First-principles data

With r2SCAN+rVV10, we obtain for Nb2CCl2 in P-3m1 an atomic volume of 17 Å³ per atom.
With DFT-r2SCAN, we obtain for KBe2Zn2P3 in R-3m a net magnetization of 0.0 Bohr magnetons per atom.
Calculations on Ni3HgBiS2 in R-3m with DFT-PBEsol yield a net magnetization of 0.0 Bohr magnetons per atom.
Calculations on Cs2W2O7 in Cmce with DFT-r2SCAN (remark: without LO-TO splitting) yield a highest Γ-point phonon frequency of 973 1/cm.
With r2SCAN+rVV10, we obtain for RbI2Br in Cm a computed minimum direct energy gap of 1.89 eV.
Calculations on Ba3PbSe4 in Pm-3m with r2SCAN+rVV10 yield an atomic volume of 34 Å³ per atom.
Calculations on barium chlorite in C2/m with DFT-r2SCAN yield an atomic volume of 17 Å³ per atom.
Calculations on Nd3LuN4 in P4/mmm with DFT-HSE06 (remark: 4f levels left out) yield a computed band gap E_g of 0.6 eV.
With r2SCAN+rVV10, we obtain for Gd2SnS4 in I-42d a net magnetization of 0.0 Bohr magnetons per atom.
Calculations on MgAl2Se4 in R-3m with HSE06+D3 yield a computed band gap E_g of 2.3 eV.
With DFT-r2SCAN, we obtain for Rb2LiTeBr in P4/nmm a ΔH_f of -1.5 eV atom⁻¹.
With DFT-r2SCAN, we obtain for K2NiF4-type Rb2ZnF4 in I4/mmm an atomic volume of 17 Å³ per atom.
Calculations on Rb2SnTe5 in I4/mcm with DFT-PBE yield a ρ of 4.92 g/cm^3, a ΔE vs. competing phases of 3 meV/atom and an E_coh of 2.64 eV atom⁻¹. Experiment gives Rb2SnTe5 (tetragonal) a density of 5.31 g/cm³ (X-ray density).
With DFT-r2SCAN, we obtain for DySc(BO3)2 in C2 a ρ of 4.81 g/cm^3 and a ΔE vs. competing phases of 49 meV/atom.
With optB86b-vdW, we obtain for Ba2P in R-3m a computed band gap E_g of 0.0 eV.
With r2SCAN+rVV10, we obtain for ordered GeTe0.5Se0.5 in P63mc a computed minimum direct energy gap of 0.81 eV.
Calculations on lead hexathiohypodiphosphate in P21/c with r2SCAN+rVV10 yield a ρ of 4.78 g/cm^3, a ΔE vs. competing phases of -62 meV/atom and an E_coh of 3.73 eV atom⁻¹. Experimentally, it has a density of 4.79 g/cm³ (monoclinic, single crystal, X-ray).
Calculations on B2 LuAu in Pm-3m (compare: structure) with RPBE yield a volume calculated with the RPBE functional of 22.77 Å³ per atom and a RPBE formation energy of -0.849 eV atom⁻¹. In the lab, it shows a volume of 21.35 Å³/atom (diffraction).
Calculations on antiperovskite Ca3SnN with r2SCAN+rVV10 yield a ρ of 3.64 g/cm^3, an E_coh of 3.97 eV atom⁻¹ and a D(E_F) of 0.602 per eV per atom.
With DFT-HSE06, we obtain for LiAgMgI4 in I-4 a computed band gap E_g of 4.1 eV.
Calculations on Cs2Al[B(OH)4](OH)4 in P42/n with DFT-r2SCAN yield a ΔH_f of -1.7 eV atom⁻¹.
Calculations on TlBa2TeO6 in Fm-3m (element: O, hole: whole) with r2SCAN, with a whole hole yield an O K-edge E_0 (first inflection, FCH) of 529.3 eV, an O K-edge first-peak energy with a full core hole of 531.2 eV, a cross-section σ at the first oxygen K-edge NEXAFS peak with a full 1s hole of 0.601 Mb and a photon energy of the most intense O 1s NEXAFS resonance with a full core hole of 534.1 eV.
With DFT-r2SCAN, we obtain for CaIrGe3 in I4mm a highest Γ-point phonon frequency without LO–TO splitting of 251 1/cm, a lowest optical phonon frequency of 96 1/cm and a Ca vibrational wavenumber (in phase with its own images) of 141 1/cm.
With anisotropic Eliashberg theory in PBEsol, we obtain for RuOsSi2 in Fm-3m a critical temperature within the anisotropic Migdal–Eliashberg formalism of 0.0 K.
Calculations on Cu2BeF6 in P21/c with r2SCAN+rVV10 yield a net magnetization of 0.0 Bohr magnetons per atom.
With DFT-r2SCAN, we obtain for NaNdTi2O6 in Cmcm an electronic contribution to the dielectric constant of 5.78, a lowest optical phonon frequency of -122 1/cm, a highest zone-centre vibrational frequency including the LO shift of 829 1/cm, a greatest of the three principal refractive indices of 2.44 and a largest principal value of Z*(Ti) of 7.92 e.
Calculations on Li2CaIn in Fm-3m with r2SCAN+rVV10 yield an atomic volume of 22 Å³ per atom.
Calculations on Ba3B2C4N4 in C2/m with r2SCAN+rVV10 yield an ε(0) of 13.
Calculations on Li6AlCrO4F4 in R3m with r2SCAN+U yield an atomic volume of 8 Å³ per atom.
Calculations on Rb2TeSeS in Cm with DFT-HSE06 yield a computed band gap E_g of 1.6 eV.
With PET-MAD, we obtain for HfTi2C in Cmmm a thermal pressure coefficient at room temperature from a machine-learning potential of 2.55 MPa/K.
With DFT-r2SCAN, we obtain for ThCo2Si2 in I4/mmm an atomic volume of 16 Å³ per atom.